First-principles data

## tetragonal Na2Mn2CS (P4mm, #99)
LAK results
computed band-gap energy: 0.00 eV

## HfZr2O6 (C2)
DFT-PBE results
computed band-gap energy: 4.59 eV

## rhombohedral ZnHgSeTe (R3m, #160)
DFT (LDA) results
computed band-gap energy: 0.00 eV

## MgZnO2 (P-4m2)
HSE06@PBE results
computed band-gap energy: 3.60 eV
measured: Mg0.5Zn0.5O (alloy): band gap 4.5 eV (film)

## orthorhombic Cd2MgZnSe4 (P222_1, #17)
SCAN results
computed band-gap energy: 1.66 eV

## GeSiO4 (I-4), +0.75% biaxial strain in the (110) plane
HSE06@PBE results
computed band-gap energy: 6.32 eV

## rock-salt PbSe
DFT-PBE results
computed band-gap energy: 0.44 eV
measured: band gap 0.27 eV (halite)

## monoclinic LiPSe2 (Cc, #9)
DFT-PBE results
computed band-gap energy: 0.88 eV

## tetragonal Rb3K3Au2O2 (P-4m2, #115), uniaxial strain ∥ [110]: +2.4%
PBE0@PBE results
remark: doubtful: the step to a band edge, which was taken from another method's bands, may not hold here
computed band-gap energy: 2.29 eV

## tetragonal TiAl (P4/mmm, #123), lattice fixed to that of MnAl
revTPSS results
computed band-gap energy: 0.00 eV
measured: unstrained TiAl (phase not stated): band gap 0 eV (metallic, no gap)

## anatase-type ZrO2
HSE06@PBE results
computed band-gap energy: 5.89 eV
measured: ZrO2 (P21/c): band gap 5.5 eV

## pyrargyrite (Ag3SbS3)
HSE06@PBE results
computed band-gap energy: 1.23 eV
measured: band gap 1.8 eV (pyrargyrite)